- SeS$_2$ in #5, (010) biaxial strain, ε$_∥$ = +2%, ε$_⊥$ = 0: GW (G₀W₀@PBE) calculated E$_{gap}$ 1.98 eV
- MgCoNi$_2$C in #123: SevenNet-0 (machine-learned potential) enthalpy of formation -0.13 eV per atom
- VPtNi in Pmmm: MACE-MPA-0 (machine-learned potential) bulk modulus K 236 GPa
- Li$_3$Mg in #225: MACE-MPA-0 (machine-learned potential) atomic volume 20.4 Å3/atom
- ilmenite NaNbO$_3$: PBEsol atomic volume 12.8 Å3/atom [expt.: volume 12.83 Å³/atom (diffraction)]
- CoNiSi$_2$ in #99: PET-OMat-S (machine-learned potential) atomic volume 11.5 Å3/atom
- RbP3C5 in Amm2: PBEsol density of states within about 0.2 eV of the Fermi energy 0.114 states/eV per atom
- Ge$_2$HfN$_4$ in #9: PET-OMat-S (machine-learned potential) G$_{VRH}$ 89.94 GPa, modulus of elasticity (Hill average) 222.9 GPa, Hill-averaged Poisson ratio 0.239, polycrystalline longitudinal elastic wave velocity v$_l$ 5.922 km s⁻¹, aggregate shear-wave velocity V$_S$ 3.467 km s⁻¹, Debye temperature (elastic) 499.4 K
- β-PbO$_2$ in #136: SevenNet-0 (machine-learned potential) atomic volume 14.8 Å3/atom [expt.: volume 13.88 Å³/atom (diffraction)]
- Zr$_2$GeSiO$_8$ in #160, 3 GPa: HSE06@PBE calculated E$_{gap}$ 6.32 eV
- TiMoN2 in P3m1: PW91 (remark: doubtful: it includes the strain energy of another functional's geometry) enthalpy of formation -1.20 eV per atom
- Al$_3$As$_2$Sb in #44, +1% strain applied along the [010] axis: PBEsol distance from arsenic to the furthest atom in its first coordination sphere 2.487 Å, mean lateral strain ε$_{lat}$ -0.264 %